Computed values

laitakarite (Bi4Se3), (10-10) in-plane biaxial strain of +2%
functional: r²SCAN+D3(BJ)
volume: 31.3 Å³/atom
observed: unstrained Bi4Se3 (R-3m): volume 30.08 Å³/atom (diffraction)